Computed values

Cr(SO4)F (C2/c)
functional: r²SCAN+U
remark: without LO-TO splitting
highest optical phonon frequency at Γ: 1204 cm-1

spinel magnesium gallium oxide
functional: DFT-r2SCAN
remark: without LO-TO splitting
highest optical phonon frequency at Γ: 703 cm-1
measured: MgGa2O4 (alloy, Fd-3m): highest zone-centre phonon 752.2 cm⁻¹ (Raman)